Simulation summary

| compound | space group | case | experiment | method | remark | result |
|---|---|---|---|---|---|---|
| AsNaO₄Zn | #82 | +2% uniaxial strain along [100] | - | LDA | - | theoretical minimum direct band gap 3.204 eV |
| PRbZn | #187 | - | - | PBEsol | - | elastic-constant Debye temperature TD 293.3 K |
| Bi₂MgSn₂ | #36 | - | - | vdW-DF3-opt2 | - | DOS within ~0.2 eV of EF 0.384 states/eV per atom |
| GeIr | #198 | - | GeIr (Pnma): formation enthalpy = -66.21 kJ/mol (direct synthesis calorimetry) | r2SCAN | - | formation enthalpy -0.13 eV atom⁻¹ |
| Al₂AsP | #115 | +1.2% uniaxial strain along [001] | - | r2SCAN | - | mean transverse normal strain -0.382 % |
| Ga₂Mg | #191 | - | - | r²SCAN-L | - | DOS within ~0.2 eV of EF 0.340 states/eV per atom |
| Fr2MnI2Cl4 | I4/mmm | - | - | HSE06 | - | theoretical band gap 1.07 eV |
| Al₇Zn₂ | #162 | - | - | PBEsol | doubtful | resistivity ρ at 300 K 3.9 μΩ·cm |
| GaHfMgZn | #47 | +2.25% biaxial strain in the (010) plane | - | HSE06 | - | DOS within ~0.2 eV of EF 0.262 states/eV per atom; average Fermi velocity 7.489 10⁵ m/s; ΔE vs. the undeformed cell 9.427 meV atom⁻¹; direction-averaged in-plane stress σip (positive for tension) 3.692 GPa |
| AlInTiY | #99 | - | - | PBEsol | not the ground state | magnetic moment 0.19 μ_B/atom |
| As₂Mg₄NaP | #123 | - | - | PBEsol | doubtful | hole effective mass (harmonic mean over directions) 0.449 m0 |
| Ag₂O₄SiZn | #7 | -0.5% uniaxial strain along [001] | unstrained Ag2O4SiZn (Pc): volume = 12.98 Å³/atom (diffraction) | r2SCAN | - | V/N 13.0 Å3/atom |
| HfS₄V | #10 | - | - | LDA | - | DOS within ~0.2 eV of EF 0.573 states/eV per atom; spin polarisation near the Fermi level 82.49 %; highest spin magnetic moment among all atomic sites 0.974 Bohr magnetons |
| AsLiSr | #129 | - | - | DD-r²SCANH | - | theoretical minimum direct band gap 1.652 eV |
| BaLi₄Pt₂ | #139 | - | - | SCAN | - | formation enthalpy -0.46 eV atom⁻¹ |
| inverse Heusler Mn2RuSn | F-43m | -1% biaxial strain in the (111) plane | - | SevenNet-l3i5 (machine-learned potential) | - | V/N 15.4 Å3/atom |
| AsCl₆K₂Tl | #146 | -0.8% biaxial strain in the (11-20) plane | - | AK13 | - | theoretical band gap 3.15 eV |
| AsGa₃PSb | #8 | on the lattice of In3PAsSb | - | r²SCAN+rVV10 | - | theoretical band gap 0.00 eV |
| YInO3 | Pnma | -1.6% biaxial strain in the (010) plane | - | r2SCAN | - | ΔE vs. the undeformed cell 5.380 meV atom⁻¹; direction-averaged in-plane stress σip (positive for tension) -4.190 GPa |
| Ca₄PbSe₄Te | #87 | - | - | r2SCAN | - | hole effective mass (harmonic mean over directions) 0.197 m0 |
| CuZr₂ | #12 | - | - | LDA | - | DOS within ~0.2 eV of EF 1.013 states/eV per atom |
| C54 Al₂Ru | - | -1% biaxial strain in the (100) plane | - | LDA | - | ΔE vs. the undeformed cell 3.671 meV atom⁻¹; direction-averaged in-plane stress σip (positive for tension) -4.366 GPa |
| GePt₃Si₂ | #8 | on the lattice of Pt3PdSi2 | - | r²SCAN+rVV10 | - | theoretical band gap 0.00 eV |
| chalcopyrite CuGaSe2 | I-42d | -1.6% uniaxial strain along [100] | - | CHGNet 0.3.0+D3(BJ) (machine-learned potential) | - | ΔE vs. the undeformed cell 0.208 meV atom⁻¹; uniaxial tensile stress (negative in compression) -0.149 GPa |